Simulation summary

crystal & symmetry & system & theory & remark & result & experiment \\
\hline
NbVW$_2$ & P4/mmm & - & DFT-LDA & - & density of states within about 0.2 eV of the Fermi level 0.652 states/eV per atom; mean Fermi velocity 6.572 10⁵ m/s & - \\
PH$_2$F$_3$ & Cmcm & - & rVV10 & - & lowest optical phonon at the zone centre (negative if imaginary) -32.79 cm⁻¹ & - \\
CaSbAsO$_6$ & P312 & - & PET-OMAD-S+D3(BJ) (machine-learned potential) & without LO-TO splitting & highest zone-center phonon 687 cm-1 & - \\
Ge$_2$BiSbSe$_6$ & R3 & - & r2SCAN+D3(BJ) & - & density 5.776 g/cm³; mean distance to the nearest neighbour 2.485 Å; lattice constant a 6.819 Å; lattice constant c 20.34 Å; mean distance from Bi to its 6 nearest neighbours 2.974 Å; mean distance from Sb to its 6 nearest neighbours 2.917 Å & - \\
Y$_2$GeO$_5$ & Cmc2$_1$ & - & DFT (PBEsol) & - & lowest optical phonon at the zone centre (negative if imaginary) 86.53 cm⁻¹; mean electronic relative permittivity 4.108; long-wavelength refractive index (mean over directions) 2.027 & Y2GeO5 (phase not stated): refractive index 1.848 \\
MoP$_2$ & Cmc2$_1$ & biaxially strained by +1% in the (100) plane & r2SCAN meta-GGA & - & volume 15.0 Å³/atom & - \\
Rb$_2$AuCl & Fm$\bar{3}$m & - & DFT-LDA & - & lowest optical phonon at the zone centre (negative if imaginary) 71.38 cm⁻¹ & - \\
MgPbC$_4$N$_4$S$_4$ & I$\bar{4}$ & constrained to the MgHgC$_4$N$_4$S$_4$ lattice & HSE06 hybrid DFT & - & calculated smallest direct gap 3.388 eV & - \\
MgRh2NiC & P4/mmm & -2.4% biaxial strain in the (110) plane, other dimensions held & DFT (PBEsol) & - & density of states within about 0.2 eV of the Fermi level 0.251 states/eV per atom; energy relative to the unstrained cell 22.66 meV/atom; mean in-plane stress, positive in tension -13.21 GPa & - \\
Zn$_3$IrSn$_8$ & Pm$\bar{3}$m & - & r2SCAN+SOC & - & formation energy 0.07 eV/atom & - \\
K2MnCl4Br2 & I4/mmm & +2.4% biaxial strain in the (001) plane, other dimensions held & HSE06 hybrid DFT & without LO-TO splitting & highest zone-center phonon 353 cm-1 & - \\
D0a NbNi$_3$ & - & - & PET-OMat-S (machine-learned potential) & - & volume 12.4 Å³/atom & volume 12.32 Å³/atom (diffraction) \\
Si$_2$CGe & P6$_3$mc & -2.25% biaxial (0001) strain at constant perpendicular cell length & r2SCAN meta-GGA & - & resistivity from phonons at 300 K (in the basal plane) 33.65 μΩ cm; resistivity from phonons at 300 K (along c) 68.28 μΩ cm; electron-phonon coupling constant λ 0.423; electrons' mean free path at 300 K 6.856 nm & - \\
Fe$_4$Pt$_5$ & I4/mmm & - & r2SCAN meta-GGA & - & formation energy -0.25 eV/atom & - \\
BaK$_2$SnS$_2$Se$_2$ & C2 & - & PET-OMAD-S (machine-learned potential) & - & formation energy -1.14 eV/atom & - \\
Na$_2$PtO$_2$ & P$\bar{3}$m1 & - & r2SCAN meta-GGA & doubtful: the cell is unstable against strain in DFT & elastic constant C11 17.49 GPa; elastic constant C12 120.8 GPa; elastic constant C13 9.92 GPa; elastic constant C33 36.48 GPa; elastic constant C44 2.64 GPa & - \\
TaPt & P4/mmm & - & HSE06 hybrid DFT & - & elastic constant C13 171.6 GPa; elastic constant C33 487.3 GPa; elastic constant C44 168.2 GPa; Poisson's ratio (Hill average) 0.286; longitudinal speed of sound in a polycrystal 4.802 km/s; transverse speed of sound in a polycrystal 2.629 km/s & - \\
BaAsO$_3$ & Fm$\bar{3}$m & - & GW (G0W0 from r2SCAN) & - & calculated smallest direct gap 2.801 eV & - \\
ScRhNiLi & F$\bar{4}$3m & - & vdW-DF-cx & - & formation energy -0.38 eV/atom & - \\
La$_2$RuP & Amm2 & - & PET-OMAD-S (machine-learned potential) & doubtful: it relaxed to a cell whose proportions differ from the given one's by over 8%; without LO-TO splitting & highest zone-center phonon 302 cm-1 & - \\
SnZrS$_2$Te$_2$ & Cm & - & r2SCAN+D3(BJ) & - & density of states within about 0.2 eV of the Fermi level 0.180 states/eV per atom & - \\
BeCd$_4$Se$_3$Te$_2$ & Imm2 & pressure: 3 GPa & LAK & - & calculated band gap 1.36 eV & - \\
CaBeSi$_2$As$_4$ & I$\bar{4}$ & - & DFT (PBEsol) & - & lowest optical phonon at the zone centre (negative if imaginary) 48.74 cm⁻¹ & - \\
Sc$_2$SiSe & P4/mmm & - & r2SCAN meta-GGA & - & formation energy -1.32 eV/atom & - \\